BeCu3S4 (P-43m) / GGA-PBEsol / cell volume per atom: 16.1 Å^3/atom
Hf4Fe (I4/m) / GGA-PBEsol / cell volume per atom: 18.8 Å^3/atom
Cu2AlGaBr8 (C2) / LDA / cell volume per atom: 26.1 Å^3/atom
Mn2Hg5 (P4/mbm) / r²SCAN / cell volume per atom: 21.0 Å^3/atom; vs experiment: volume = 20.39 Å³/atom (diffraction)
Ir4AlIn2Sn3 (P2/m) / PET-OMat-S (machine-learned potential) / cell volume per atom: 19.3 Å^3/atom
ZrTi3Ni8 (Immm) / GGA-PBEsol / cell volume per atom: 12.5 Å^3/atom
Ta5W4Mo (P4/mmm) / r²SCAN / cell volume per atom: 16.7 Å^3/atom
RbI2 (I4/mmm) / GGA-PBEsol / cell volume per atom: 47.6 Å^3/atom
Mg2Hg4S2TeSe3 (Cm) / GGA-PBEsol / cell volume per atom: 27.6 Å^3/atom
PdNi4Cu4 (I4/mmm) / r²SCAN / cell volume per atom: 11.4 Å^3/atom
Sc5Ag4Zn (P4/mmm) / r2SCAN+D3(BJ)-ATM / cell volume per atom: 19.4 Å^3/atom
TaVGa (Imma) / GGA-PBEsol / cell volume per atom: 14.8 Å^3/atom
AuCuF6 (P2_1/c) / r²SCAN / cell volume per atom: 14.2 Å^3/atom
Hf3Ru2Pd (P4/mmm) / r²SCAN / cell volume per atom: 17.3 Å^3/atom
In6Ga2TeSe7 (Cm) / PET-OMat-S+D3(BJ) (machine-learned potential) / cell volume per atom: 28.9 Å^3/atom
TiTaWAl (P4mm) / PET-OMAD-S (machine-learned potential) / cell volume per atom: 16.2 Å^3/atom
SnGeSi14C4 (Pm) / GGA-PBEsol / cell volume per atom: 16.7 Å^3/atom
Sc2SiSe (R-3m) / r²SCAN / cell volume per atom: 20.6 Å^3/atom
CsRbH2Br4 (I422) / vdW-DF-cx / cell volume per atom: 31.9 Å^3/atom
ScTa3Nb5 (Imm2) / GGA-PBEsol / cell volume per atom: 18.0 Å^3/atom
Fe6Co6NiPd (Amm2) / EAM (force field) / cell volume per atom: 11.6 Å^3/atom
AgSeO3 (P-1) / r2SCAN+D3(BJ) / cell volume per atom: 15.9 Å^3/atom
Ru3NiCu3 (Fmm2) / GGA-PBEsol / cell volume per atom: 12.2 Å^3/atom
ScNbGe (P4/nmm) / PET-OMAD-S (machine-learned potential) / cell volume per atom: 18.5 Å^3/atom